Calculated properties

r²SCAN run on VO (vanadium monoxide) in Pmmn finished: modulus of rigidity (G) = 99 GPa, Young's modulus of elasticity = 252 GPa
r²SCAN run on CuPF6 (copper(I) hexafluorophosphate) in R-3 finished: K0 = 24 GPa
r2SCAN+rVV10 run on PSI3 in P2_1/m finished: theoretical density = 4.04 g/cc, formation energy ΔEcp relative to the most competing phases = 44 meV atom⁻¹, atomization energy per atom = 2.26 eV/atom
r²SCAN run on CaSi2CN2 in Cc finished: total magnetic moment per atom = 0.0 μ_B/atom
r2SCAN+rVV10 run on NiSeO4 (nickel selenate) in Cmcm finished: highest magnetic moment on any atom = 1.65 Bohr magnetons, magnetisation μ0M = 0.00 T, energy by which FM order is favored over the best competing order = -22 meV per magnetic atom
r²SCAN run on RbNbF6 (rubidium hexafluoroniobate) in P4_2/mcm finished: formation energy = -3.4 eV/atom
vdW-DF-cx run on Ag3PSe4 in I-4 finished: volume per atom = 21 A^3/atom
PBE run on Sr2LuRuO6 double perovskite finished: highest magnetic moment on any atom = 1.47 Bohr magnetons, magnetisation μ0M = 0.00 T, energy by which FM order is favored over the best competing order = -62 meV per magnetic atom; vs experiment: ordered moment = 2.1 μB (powder, for Ru, neutron diffraction)
r²SCAN run on WMnP in Pnma finished: formation energy = -0.3 eV/atom
PBE run on MnCoB in P-62m finished: highest magnetic moment on any atom = 2.57 Bohr magnetons, magnetisation μ0M = 1.54 T, abs(P(EF)) = 53 %, energy by which FM order is favored over the best competing order = 29 meV per magnetic atom
r2SCAN+rVV10 run on Mn2CoH5Se in I4mm finished: highest magnetic moment on any atom = 3.74 Bohr magnetons, magnetisation μ0M = 0.00 T, energy by which FM order is favored over the best competing order = -164.6 meV per magnetic atom
r2SCAN+rVV10 run on Mg2HgZnPo4 in Pmn21 finished: volume per atom = 35 A^3/atom